Computed values

## zinc-blende AsGa
PBE+D3(BJ) results
K_0: 70 GPa
experiment: bulk modulus 78.9 GPa (zincblende, low-temperature limit)

## Sn (space group P63/mmc), neutral Sn interstitial, 32-atom cell, from the pure elements
PET-MAD-S 1.6 (machine-learned potential) results
ΔE_f: 1.99 eV

## InLuNiZn (space group F-43m, No. 216)
GGA-PBEsol results
elastic constant C44: 59.59 GPa
isotropic Poisson ratio (VRH): 0.326
polycrystalline longitudinal sound velocity: 3.932 km/s
polycrystalline shear wave velocity: 1.997 km/s
Debye temperature Θ_D from the average sound velocity: 259.9 K

## (010)-oriented AgNaO4Sc2 surface (space group C2/m, No. 12), 4.8-Å-thick slab
DFT-LDA results
remark: doubtful: it includes the strain energy of another functional's geometry
specific surface energy: 1.65 J m⁻²

## ordered CuI0.25Br0.75 (space group P-43m, No. 215)
PBE0 results
remark: doubtful: it includes the strain energy of another functional's geometry
mixing enthalpy with respect to F-43m CuI and F-43m CuBr: 3.885 meV/atom

## (110)-oriented β-AlLi surface (space group Fd-3m, No. 227), 6.7-Å-thick slab
GGA-PBEsol results
mean density of states in a window of roughly ±0.2 eV centred on E_F: 0.261 states/eV per atom

## (10-10)-oriented wurtzite GaP surface, 10.0-Å-thick slab
r²SCAN+D3(BJ) results
electron affinity: 3.77 eV
experiment: GaP (F-43m): electron affinity 3.7 eV

## Mo2S8TaW (space group P3m1, No. 156), Ta_Mo^{×} center (site 1 of 2), periodic cell with 36 atoms
r²SCAN+D3(BJ) results
mean density of states in a window of roughly ±0.4 eV centred on E_F: 0.272 states/eV per atom

## tetradymite-type Bi2Se2Te, freestanding sheet, N = 3 layers
GGA-PBEsol results
IP: 5.29 eV

## Janus PtSSe (space group P3m1, No. 156), freestanding sheet, thickness 1 layer
rev-vdW-DF2 results
cleaving energy: 0.43 J m⁻²

## GeSi2C2Sn (space group P3m1), Bi substituting for Sn (site 2 of 2), 25% Bi
r2SCAN meta-GGA results
avg. dopant–NN distance (4 neighbors): 2.582 Å

## HfTiO4 (space group Pc)
GGA-PBEsol results
enthalpy of formation: -3.33 eV per atom
experiment: HfTiO4 (orthorhombic alpha-PbO2 type, disordered, Pbcn): formation enthalpy -2034 kJ/mol (powder, 298 K, oxide-melt solution calorimetry with tabulated oxide enthalpies)

## (11-20)-oriented AgAu3In surface (space group P3m1, No. 156), 9.2-Å-thick slab
GGA-PBE results
mean density of states in a window of roughly ±0.2 eV centred on E_F: 0.365 states/eV per atom

## (100)-oriented AsMnW surface (space group P4/nmm, No. 129), 9.4-Å-thick slab
GGA-PBE results
remark: doubtful
work function φ: 4.72 eV

## IrO2 (space group Pa-3)
r2SCAN meta-GGA results
lattice parameter a: 4.881 Å
density: 12.81 g/cm³
mean NN distance: 1.997 Å
separation of the closest pair of atoms: 1.997 Å
experiment: IrO2 (tetragonal, P42/mnm): density 11.66 g/cm³

## M'-type O4TaY
GGA-PBE results
lattice parameter a: 5.147 Å
b lattice parameter: 5.534 Å
c: 5.333 Å
β (conventional cell): 96.53 degrees
experiment: a = 5.108 Å (powder XRD, on the paper's own axes)

## Ru5Pt (space group P-6m2), neutral Ru vacancy (site 1 of 3), under +1.5% of biaxial strain in the (0001) plane, 24-atom cell, Ru-rich
r²SCAN+SOC results
remark: doubtful: it includes the strain energy of another functional's geometry
ΔE_f: 2.44 eV

## IrCo2 (space group C2/c), (001) surface, 4.2 Å film
GGA-PBE results
total magnetic moment per atom: 1.46 μB per atom

## Hf2S (space group P63/mmc), (10-10) surface, 11.6 Å film
MACE-MPA-0 (machine-learned potential) results
specific surface energy: 1.77 J m⁻²

## (10-10)-oriented Fe2P-type GePt2 surface, 11.9-Å-thick slab
PW91 results
remark: doubtful: it includes the strain energy of another functional's geometry
specific surface energy: 1.20 J m⁻²

## MgO3Zn2 (space group P21, No. 4), V_O^{×} center (next to 3 Mg and 1 Zn), periodic cell with 24 atoms
r2SCAN meta-GGA results
mean outward NN displacement Δr around the defect: -0.056 Å
max. displacement of host atoms: 0.297 Å

## AgAl2Co (space group P4/mmm, No. 123)
GGA-PBEsol results
mean density of states in a window of roughly ±0.2 eV centred on E_F: 0.331 states/eV per atom
⟨v_F⟩: 5.896 10⁵ m/s
spin polarization near E_F: 3.46 %
largest atomic spin magnetic moment: 0.546 Bohr magnetons

## (110)-oriented L10 FeNi surface, 8.7-Å-thick slab
PW91 results
total magnetic moment per atom: 1.68 μB per atom

## Ge5Si3 (space group P3m1), As substituting for Ge (site 4 of 5), 1 in 45
GGA-PBE results
calculated largest gap near E_F: 0.215 eV
calculated E_LUMO − E_HOMO: 0.000 eV